Calculated properties

* HfVO4 (P21): DFT-r2SCAN largest atomic spin magnetic moment 1.021 Bohr magnetons
* IrPtNi2Si4 (Pm): DFT-PBEsol lattice constant a 5.352 Å, length of lattice vector b 3.365 Å, c-axis lattice parameter 5.849 Å, density ρ 9.725 g/cc, average nearest-neighbor distance 2.319 Å, β angle of the conventional unit cell 90.23 degrees
* CdCl<sub>2</sub> (#166): PBEsol+D3(BJ) (remark: without LO-TO splitting) highest optical phonon frequency at Γ 237 1/cm
* SiGe<sub>3</sub>O<sub>8</sub> (#71): DFT (LDA) hole conductivity effective mass (directional harmonic mean) 1.246 m_0
* GaCaLi (#187), -2.4% isotropic strain within the (0001) plane: PET-OMat-S (machine-learned potential) volume 23.1 Å^3/atom
* AlIn<sub>2</sub>N<sub>3</sub> (#164): PBE+D3 calculated lowest direct band-gap energy E<sub>dir</sub> 0.943 eV
* RbVO2F2 (Pnma): DFT-r2SCAN largest atomic spin magnetic moment 0.000 Bohr magnetons
* NbNaO<sub>3</sub> (#160): DFT-r2SCAN calculated lowest direct band-gap energy E<sub>dir</sub> 3.837 eV [experimental value: NbNaO3 (Pbcm): smallest direct gap 4.45 eV (295 K, spectroscopic ellipsometry)]
* Be3MnAu3Cd (R3): PET-OMat-S (machine-learned potential) E<sub>f</sub> -0.01 eV/atom
* HfGeO<sub>4</sub> (#65), biaxially strained by +2% in the (001) plane, cell otherwise fixed: HSE06@PBE calculated bandgap energy 3.37 eV
* SnInLa<sub>4</sub>Si<sub>4</sub> (#83), under 3 GPa: DFT-r2SCAN density of electronic states g(E) within roughly 0.2 eV on either side of the Fermi level 0.425 states/eV per atom
* SnHfS<sub>2</sub>Se<sub>2</sub> (#156), -1.5% isotropic strain within the (0001) plane: PBE+D3(BJ) lowest zone-center optical phonon frequency (negative if imaginary) 23.85 1/cm
* Ga<sub>2</sub>SeS, 2D sheet, +2% uniaxial strain along the shortest lattice vector, other dimensions fixed: DFT-PBE ΔE vs. the undeformed cell 2.398 meV per atom, uniaxial stress (tension positive) 1.407 N/m, hole conductivity effective mass (directional harmonic mean) 2.993 m_0
* Ti2Pt3Se10 (P-3m1): GFN1-xTB (tight binding) volume 18.7 Å^3/atom
* NaSbF<sub>6</sub> (#225): DFT-PBE volume 19.3 Å^3/atom [experimental value: volume 17.13 Å³/atom (diffraction)]
* B2 MnV: DFT-PBEsol average Fermi velocity 5.321 10⁵ m/s, Hill-averaged shear modulus G<sub>H</sub> 126.9 GPa, Young's modulus (Voigt–Reuss–Hill average) 328.6 GPa, elastic tensor component C<sub>11</sub> 536.5 GPa, elastic tensor component C<sub>12</sub> 132.5 GPa, elastic tensor component C<sub>44</sub> 92.09 GPa